In the lab, Al0.4Ga0.6N (alloy, wurtzite, P63mc) shows a band gap of 4.22 eV (film, 295 K, optical transmission).
Task: estimate the HSE06 hybrid DFT result for Ga3Al2N5 in #119 (P = 2 GPa).
Answer: calculated bandgap 3.88 eV

Q: What does DFT (PBEsol) give for MgCu2SnTe4 in P-42m?
A: The single-crystal elastic constant C33 is 65.29 GPa, the single-crystal elastic constant C44 is 21.61 GPa, the Poisson's ratio (Hill) is 0.345, the longitudinal sound velocity vl (polycrystalline) is 3.592 km s⁻¹, the aggregate shear-wave velocity VS is 1.748 km s⁻¹ and the θD from elastic constants is 189.6 K.

Q: What does r2SCAN meta-GGA give for Y3Tl3S3TeSe2 in #8?
A: The density is 6.092 g/cm3, the ⟨dNN⟩ is 2.920 Å, the length of lattice vector a is 7.165 Å, the b-axis lattice constant is 12.41 Å, the c is 8.098 Å and the lattice parameter β (conventional cell) is 107.3 degrees.

Q: What does r2SCAN meta-GGA give for Na4Ba3SrAs4 in #215?
A: The mean clamped-ion dielectric constant is 5.975, the static refractive index n(0) averaged over directions is 2.444 and the birefringence n∥ − n⊥ relative to the optic axis is 0.000.

Task: estimate the DFT (PBEsol) result for Mg2YSi2 in #123 (+0.8% (001) biaxial strain) (remark: without LO-TO splitting).
Answer: maximum zone-center phonon frequency (no LO-TO splitting) 481 cm-1

Q: What does r2SCAN meta-GGA give for Rb2GeF2Cl4 in #139 (remark: doubtful)?
A: The hole eff. mass (directional harmonic avg.) is 1.443 mₑ.

Q: What does LAK give for Al5PSb4 in #160?
A: The ΔEf is -0.28 eV atom⁻¹.

Task: estimate the r2SCAN meta-GGA result for BaZrSb2O8 in #164.
Answer: ΔEf -2.20 eV atom⁻¹